compound; symmetry; case; method; remark; computed band gap [eV]; lab value
Ni2In3; P-3m1; at 8 GPa; r2SCAN; -; 0.00; -
tetragonal KNi2Se2; I4/mmm, #139; (001) plane strained biaxially by +2%; r2SCAN; -; 0.00; unstrained KNi2Se2 (I4/mmm): band gap 0 eV (a metal, no gap)
low cristobalite (silicon dioxide); -; -; mBJ; -; 8.51; SiO2 (P3221): optical gap 8.5 eV (the onset of absorption, not the exciton's peak, at 80 K, by optical absorption, on a single crystal)
tetragonal BaAl4; I4/mmm, #139; (001) plane strained biaxially by +4.5%; r2SCAN+D3(BJ); -; 0.00; -
orthorhombic ordered MoS0.5Te1.5; Imm2, #44; (010) plane strained biaxially by -0.5%; HSE06; -; 1.05; -
RbLiMgF4; P4/mmm; at 2 GPa; HSE06@PBE; -; 7.94; -
CsCdF3; Pm-3m; -; HSEsol; -; 5.38; -
trigonal Pb2SbAsTe5; P3m1, #156; -; HSE06; -; 0.49; -
zinc-blende SiGe; F-43m; +3.6% biaxial strain in the (110) plane; HSEsol; -; 0.79; Si0.5Ge0.5 (alloy, amorphous): optical gap 1.45 eV (film, hydrogenated a-Si,Ge:H, about 50 at.% Ge, glow discharge, Tauc plot)
AgBiCl4; -; atomically thin sheet, +4% uniaxial strain along the shortest lattice vector, other dimensions fixed; LDA; -; 1.37; -
trigonal GaBN2; P3m1, #156; -; HSE06; -; 4.79; -
cubic Rb3CsCl3I; Pm-3m, #221; +2% axial strain along [110] at fixed cross-section; LDA; -; 4.32; -
TiMo3S6Se2; -; atomically thin sheet, biaxial strain ε∥ = +1%; HSE06; doubtful: the step to a band edge, which was taken from another method's bands, may not hold here; 0.40; -
Li2CuSb; F-43m; -; LDA; -; 0.49; -
InGa3P4; R3m; +3% biaxial strain in the (0001) plane; GW (G₀W₀@PBE); -; 1.39; -
monoclinic ordered Cs0.5Rb0.5Cl4; Pc, #7; (100) plane strained biaxially by +1.5%; HSE06@PBE; -; 3.87; -
tetragonal cobalt dichloride (CoCl2); I-42d, #122; -; r2SCAN; not the ground state; 1.40; CoCl2 (R-3m): optical gap 3.35 eV (single crystal, charge-transfer absorption edge)
zircon-type ScPO4; I41/amd; +1% biaxial strain in the (001) plane, other dimensions held; HSE06; -; 6.63; unstrained ScPO4 (I41/amd): optical gap 7.5 eV (powder, exciton peak in VUV luminescence excitation spectrum)
orthorhombic InGaPAs; Pmm2, #25; -; HSE06; -; 0.89; -
TiSi2-type RuAl2; -; -; HSEsol; -; 0.58; band gap 0.3 eV (polycrystal, 95% dense, Arrhenius fit of resistivity above 500 K)
ZrGeSi2O8; I-4; -; LDA; -; 2.26; -
trigonal ordered Ge0.875Si0.125; P3m1, #156; -; LDA; doubtful: so small a gap may close between the k-points; 0.06; -
monoclinic WSTe; Cm, #8; -0.8% uniaxial strain parallel to [100]; PBE+D3(BJ); -; 0.86; -
bridgmanite (magnesium metasilicate); -; -; HSE06@PBE; -; 7.85; MgSiO3 (enstatite, Pbca): band gap 8.8 eV (300 K, normal-incidence specular reflectance)